First-principles data

## Ni4TiSiO8 (F-43m, cubic)
r2SCAN+rVV10 results
volume per atom: 9.7 Å^3/atom

## HfO2 (Pca21)
MACE-MPA-0 (machine-learned potential) results
volume per atom: 11.2 Å^3/atom
experiment: HfO2 (P21/c): volume 11.53 Å³/atom (diffraction)

## ZrHf5C3N3 (Cm, monoclinic)
PET-MAD-S 1.6 (machine-learned potential) results
volume per atom: 12.2 Å^3/atom

## wurtzite gallium(III) phosphide
PET-OMat-S (machine-learned potential) results
volume per atom: 20.9 Å^3/atom
experiment: GaP (F-43m): volume 20.24 Å³/atom (diffraction)

## YInTe2Cl2 (Pc)
PBE+D3(BJ) results
volume per atom: 33.3 Å^3/atom

## LaSiGeTaO8 (I-4m2, tetragonal)
MACE-MPA-0 (machine-learned potential) results
volume per atom: 12.6 Å^3/atom

## yttrium(III) sulfide (Pbcn, orthorhombic)
r2SCAN results
volume per atom: 24.4 Å^3/atom
experiment: Y2S3 (P21/m): volume 23.57 Å³/atom (293 K, diffraction)

## Sr2AsH (P4/mmm, tetragonal)
PBEsol results
volume per atom: 25.5 Å^3/atom

## Ga4AlAsP2Sb2 (Cm, monoclinic)
LDA results
volume per atom: 23.4 Å^3/atom

## Fe2SeTe (P4/nmm, tetragonal)
PBE+D3(BJ) results
volume per atom: 18.9 Å^3/atom

## Zn3TeO2 (Cmc21, orthorhombic)
MACE-MPA-0 (machine-learned potential) results
volume per atom: 16.3 Å^3/atom

## elemental silver
PET-MAD-S 1.6 (machine-learned potential) results
volume per atom: 17.5 Å^3/atom
experiment: volume 17.06 Å³/atom (diffraction)